r²SCAN run on Heusler SnFe2Ti (Fm-3m), -2.4% (001) biaxial strain finished: volume = 13.0 Å3/atom [experiment: unstrained SnFe2Ti (Fm-3m): volume = 13.96 Å³/atom (diffraction)]
MEAM (force field) run on hcp elemental silver finished: volume = 16.9 Å3/atom [experiment: volume = 17.81 Å³/atom (diffraction)]
PET-MAD-S 1.6 (machine-learned potential) run on Al2Ca (P6/mmm), initial symmetry P6/mmm finished: volume = 22.5 Å3/atom [experiment: Al2Ca (Fd-3m): volume = 21.49 Å³/atom (diffraction)]
PBEsol run on CoHg2MgO4 (Cm) finished: formation energy from the elements = -0.88 eV atom⁻¹
PBE run on Na7LiB4O10 (P1), +1% biaxial strain in the (001) plane finished: lattice parameter a = 6.502 Å, lattice parameter b = 6.589 Å, c = 6.653 Å, theoretical density = 2.395 g/cm³, average nearest-neighbor distance = 1.710 Å, shortest Li–X distance (X in the first shell) = 2.021 Å
PBE run on InScS3, 2D sheet, lattice fixed to that of ScInSe3 (remark: without LO-TO splitting) finished: highest optical phonon frequency at Γ = 366 cm⁻¹
RPBE run on SnAgNi2 (F-43m) finished: volume = 15.8 Å3/atom
r²SCAN run on thorium diantimonide (P4/nmm), +1.5% (110) biaxial strain finished: D(E) averaged from about 0.2 eV below to about 0.2 eV above E_F = 0.374 states/eV per atom, strain energy = 7.025 meV/atom, mean biaxial stress (tension positive) = 2.381 GPa
PBEsol run on CuAlO2 (Pna21), +3% biaxial strain in the (010) plane, other dimensions held finished: strain energy = 14.01 meV/atom, mean biaxial stress (tension positive) = 6.865 GPa
PBEsol run on Ni3Pd3CoMn (P-4m2), under biaxial strain of +1% in the (001) plane, other dimensions fixed finished: total magnetic moment per atom = 1.06 μB/atom
SevenNet-l3i5 (machine-learned potential) run on Al2ScYO6 (P2_1/c) finished: softest optical mode frequency at q = 0 (negative if unstable) = -89.62 cm⁻¹
PBEsol run on Ag2ZnSnS4 (I-4) finished: harmonic mean of the directional hole effective masses = 0.189 m_0
PBE run on ordered YSc0.5In0.5N2 (R3m), -1.2% (0001) biaxial strain finished: harmonic mean of the directional hole effective masses = 0.437 m_0, strain energy = 4.857 meV/atom, mean biaxial stress (tension positive) = -4.729 GPa
PBE+D3(BJ) run on ordered MoSe0.5Te1.5 (P3m1) finished: volume = 23.0 Å3/atom
PBE run on Sc2LaN3 (P-3m1), lattice fixed to that of YSc2N3 finished: average nearest-neighbor distance = 2.292 Å, avg. NN distance at the La site (6 neighbors) = 2.482 Å
PBE run on BFO (R3m) (remark: not the ground state) finished: formation energy from the elements = -1.14 eV atom⁻¹
rev-vdW-DF2 run on stannous oxide (Pbcm) finished: volume = 18.1 Å3/atom [experiment: SnO (P4/nmm): volume = 17.46 Å³/atom (diffraction)]
GFN1-xTB (tight binding) run on ordered Zr0.25Ti0.75O2 (P1), under biaxial strain of +1% in the (001) plane, other dimensions fixed (remark: doubtful: it relaxed to a cell whose proportions differ from the given one's by over 8%) finished: calculated VBM–CBM gap = 2.22 eV
PBE run on Al9NbTi2 (C2/m) finished: D(E) averaged from about 0.4 eV below to about 0.4 eV above E_F = 0.364 states/eV per atom
PBE run on Pb2SnSr (P4/mmm) (remark: doubtful) finished: D(E) averaged from about 0.2 eV below to about 0.2 eV above E_F = 0.433 states/eV per atom, mean Fermi velocity ⟨v_F⟩ = 4.701 10⁵ m/s
PBEsol run on ordered Ta0.5Nb1.5AsBi (Pmm2), uniaxial strain ε = +3% along [001] finished: first-shell Nb bond distance (max.) = 2.874 Å, avg. transverse strain ε_T = -0.898 %
LDA run on In6AlBN8 (P-42m) (remark: doubtful: the gap is so narrow that the bands may be inverted) finished: harmonic mean of the directional hole effective masses = 1.124 m_0
TPSS run on cesium nickel trichloride (P6_3/mmc) finished: maximum site-projected spin moment = 1.513 μ_B [experiment: ordered moment = 1 μB (hexagonal, for Ni, 1.6 K)]
PBE+D3(BJ) run on MoSnS2Se2 (P3m1), +1.6% (0001) biaxial strain finished: volume = 21.1 Å3/atom
LDA run on Ti2WMoSi4 (Pm), +3% biaxial strain in the (001) plane finished: D(E) averaged from about 0.2 eV below to about 0.2 eV above E_F = 0.434 states/eV per atom, strain energy = 25.46 meV/atom, mean biaxial stress (tension positive) = 9.490 GPa
optB88-vdW run on Ga6AgIr (P-6m2) finished: D(E) averaged from about 0.2 eV below to about 0.2 eV above E_F = 0.390 states/eV per atom
EAM (force field) run on Cu7Ni (Cmmm) (remark: without LO-TO splitting) finished: highest optical phonon frequency at Γ = 286 cm⁻¹
PBE run on Na2S (P63/mmc) finished: lattice parameter a = 4.683 Å, theoretical density = 2.054 g/cm³, average nearest-neighbor distance = 2.860 Å [experiment: Na2S (cubic, Fm-3m): density = 1.856 g/cm³ (287 K)]
PBEsol run on stannite copper manganese tin selenide finished: lattice parameter a = 5.703 Å, c = 11.29 Å, theoretical density = 5.575 g/cm³, average nearest-neighbor distance = 2.428 Å [experiment: a = 5.762 Å (tetragonal), density = 5.43 g/cm³ (tetragonal, X-ray density)]
PBE run on Pt2SnTiS8 (C2/m), under biaxial strain of +3.6% in the (001) plane, other dimensions fixed finished: CBM effective mass = 0.44 m_0
WC run on CuAuBr2 (P3m1) (remark: without LO-TO splitting) finished: highest optical phonon frequency at Γ = 192 cm⁻¹
SevenNet-0 (machine-learned potential) run on Co3Pd4Sn4 (P3m1) (remark: without LO-TO splitting) finished: highest optical phonon frequency at Γ = 210 cm⁻¹